First-principles data

## ordered K1.5Na0.5N2I in Cm, monoclinic
GGA-PBEsol results
elastic Debye temperature θD: 169.3 K

## BeZnTe2 in P-4m2, +1.6% uniaxial strain along [110]
LDA results
calculated Eg^dir: 1.869 eV

## COS in R3m, rhombohedral, external pressure of 1.5 GPa
LDA results
remark: without LO-TO splitting
ω_max(Γ): 2031 1/cm
experiment: COS (R3m): highest zone-centre phonon 2004 cm⁻¹ (film, 65 K, infrared transmission at normal incidence)

## Al3P2As in Imm2, +0.5% biaxial strain in the (100) plane
B1WC results
calculated band gap: 2.16 eV

## CuAgZnSiSTe3 in P1, triclinic, (001) biaxial strain, ε = -1.6%
GGA-PBEsol results
minimum optical phonon frequency ω_min at the Γ point (imaginary modes negative): 39.96 1/cm

## CaSnO3 in Cmcm, orthorhombic
PBEsol+D3 results
volume per atom: 12.2 Å³ per atom
experiment: CaSnO3 (Pm-3m): volume 10.97 Å³/atom (diffraction)

## Cs2AgAuTe2 in P-6m2, hexagonal
r²SCAN50 results
calculated band gap: 2.65 eV

## Zn2OS in I-42d, tetragonal
GGA-PBEsol results
compression modulus: 108 GPa

## rock-salt LaP in Fm-3m
r²SCAN results
shear modulus (VRH average): 47.94 GPa
Hill-averaged Young's modulus: 118.9 GPa
elastic stiffness c11: 169.2 GPa
elastic stiffness c12: 30.02 GPa
elastic stiffness c44: 37.20 GPa
νH: 0.241

## MgTiRuIr in F-43m, +1% biaxial strain in the (111) plane
PET-MAD-S 1.6 (machine-learned potential) results
volume per atom: 14.7 Å³ per atom

## GeSnO in P3m1
vdW-DF3-opt2 results
volume per atom: 18.0 Å³ per atom

## RbNa2TaSe4 in I-42m
r²SCAN+D3(BJ) results
ΔHf: -1.22 eV atom⁻¹

## Ba2ScAuO6 in Fm-3m, cubic
GGA-PBEsol results
compression modulus: 152 GPa

## SrGaPO in P3m1, trigonal
ωB97X results
calculated Eg^dir: 7.465 eV

## LuSbI6 in C2
r²SCAN+D3(BJ) results
a-axis length: 7.453 Å
lattice constant b: 12.90 Å
cell parameter along the c axis: 7.392 Å
density ρ: 5.241 g/cc
nearest-neighbor distance averaged over all atoms: 2.979 Å
cell angle beta (conventional cell): 109.4 degrees

## Y2Lu2O in P4/mmm, tetragonal
r²SCAN results
phonon-limited in-plane resistivity ρab at room temperature: 80.77 μΩ-cm
phonon-limited electrical resistivity ρc at room temperature: 82.10 μΩ-cm
λep: 0.755
electronic mean free path ℓ at room temperature: 1.915 nm